Calculated properties

According to DFT (PBE), Sc5InN6 [P2/m] (remark: doubtful) has a static dielectric constant of 57.2.
At the DFT (PBE) level, titanium nitride (TiN) ((110) in-plane biaxial strain of -1.5%) (remark: without LO-TO splitting) shows a highest zone-center phonon frequency of 551 cm⁻¹.
According to DFT (PBEsol), TiPt3Si3Ge [Pm] (uniaxial strain ∥ [010]: -1%) has a calculated band gap of 0.00 eV.
According to DFT (PBEsol), SnSi3O8 [C2] has a lattice constant a of 7.218 Å, a lattice constant b of 7.180 Å, a lattice constant c of 7.237 Å, a density of 2.930 g/cm³, a mean distance to the nearest neighbour of 1.651 Å and a β of the conventional cell of 90.40 °.
According to DFT (PBE), Y4MnCuTi2O12 [P-1] has a lattice constant a of 5.334 Å, a lattice constant b of 5.765 Å, a lattice constant c of 7.606 Å, a density of 5.414 g/cm³, a mean distance to the nearest neighbour of 2.020 Å and a shortest distance from Mn to its first shell of neighbours of 1.907 Å.
According to SevenNet-l3i5 (machine-learned potential), CdMnO2 [R-3m] ((0001) biaxial strain, ε_∥ = +2.4%, ε_⊥ = 0) has an energy relative to the unstrained cell of 11.57 meV/atom and a mean in-plane stress, positive in tension of 6.012 GPa.
According to DFT (PBE), RbKLa2Te4 [C2/m] has a shortest distance from K to its first shell of neighbours of 3.631 Å and a longest distance from K to its first shell of neighbours of 3.652 Å.
According to GFN1-xTB (tight binding), Nb2WMoS8 [P3m1] ((0001) in-plane biaxial strain of +1%) (remark: doubtful: it relaxed to a cell whose proportions differ from the given one's by over 8%) has a volume of 17.1 Å³ per atom.
At the mBJ level, Sc3InN4 [Pm-3m] ((001) in-plane biaxial strain of -1.6%) (remark: doubtful: the result may have an error that comes from the set-up or the analysis) shows a mean electron effective mass of 0.44 electron masses.
According to HSE06@PBE, Sb2Se2Te [R-3m] ((0001) biaxial strain, ε_∥ = +3%, ε_⊥ = 0) has a calculated smallest direct gap of 0.566 eV.
At the WC level, Sc [Fm-3m] shows an elastic constant C44 of 34.67 GPa, a Poisson's ratio (Hill average) of 0.304, a longitudinal speed of sound in a polycrystal of 5.237 km/s, a transverse speed of sound in a polycrystal of 2.781 km/s and an elastic Debye temperature of 322.7 K. Experiment gives Sc (P63/mmc) a longitudinal speed of sound of 5.57 km/s (polycrystal, transducer transit time) and a transverse speed of sound of 3.07 km/s. Experiment gives Sc (hcp, α, P63/mmc) a Poisson's ratio of 0.279 (298 K). Experiment gives Sc (α, hcp, P63/mmc) a Debye temperature of 345.3 K (at 0 K).
At the PET-OMat-S (machine-learned potential) level, Ta5VC6 [P-3m1] shows a volume of 10.9 Å³ per atom.
At the MACE-MPA-0 (machine-learned potential) level, NbTaSi [Ima2] shows a shear modulus (Hill average) of 106.9 GPa, a Young's modulus (Hill average) of 279.9 GPa, a Poisson's ratio (Hill average) of 0.309, a longitudinal speed of sound in a polycrystal of 6.130 km/s, a transverse speed of sound in a polycrystal of 3.222 km/s and an elastic Debye temperature of 423.7 K.
At the vdW-DF level, VTaCSi [R3m] shows a density of states within about 0.2 eV of the Fermi level of 0.917 states/eV per atom and a mean Fermi velocity of 3.414 10⁵ m/s.
According to WC, bcc iron has a net magnetic moment of 2.13 μB per atom. In experiments on Fe (Im-3m), the saturation moment per atom is 2.2 μB (bulk).
According to DFT (PBEsol), O3-sodium cobalt oxide [R-3m] (uniaxial strain ∥ [1-100]: +2%) has a mean electron effective mass of 1.09 electron masses.
According to GW (G₀W₀@PBEsol), InGaS2 [R3m] has a calculated smallest direct gap of 1.828 eV.
According to WC, CoRhNiAl3 [P3m1] (same cell size and shape as IrRhNiAl3) has a density of states within about 0.2 eV of the Fermi level of 0.594 states/eV per atom, a spin polarisation near the Fermi level of -2.19 % and a largest spin moment on one atom of 0.510 μB.
At the DFT-LDA level, SiGe [R-3m] shows a bulk modulus of 85 GPa.
According to PET-MAD-S 1.6 (machine-learned potential), rock-salt cesium iodide ((001) in-plane biaxial strain of +3%) has a lowest optical phonon at the zone centre (negative if imaginary) of 49.20 cm⁻¹.
At the DFT (PBEsol) level, RbKCu2O4 [Amm2] shows a lattice constant a of 5.427 Å, a lattice constant b of 4.676 Å, a lattice constant c of 11.60 Å, a density of 3.561 g/cm³, a mean distance to the nearest neighbour of 2.045 Å and a shortest distance from Rb to its first shell of neighbours of 2.727 Å.
According to DFT (PBEsol), Pt2SbAs [P-6m2] ((0001) in-plane biaxial strain of +1%) has a lattice constant a of 4.074 Å, a lattice constant c of 5.398 Å, a density of 12.56 g/cm³, a mean distance to the nearest neighbour of 2.678 Å, a shortest distance from As to its first shell of neighbours of 2.698 Å and a longest distance from As to its first shell of neighbours of 2.698 Å.
According to PET-MAD-S 1.6 (machine-learned potential), NaCsGeF6 [F-43m] has a volume of 16.9 Å³ per atom.
According to DFT (PBE), alpha-bismuth ferrite ((0001) in-plane biaxial strain of -4.5%) (remark: not the ground state) has a strain normal to the (0001) plane of 3.087 %.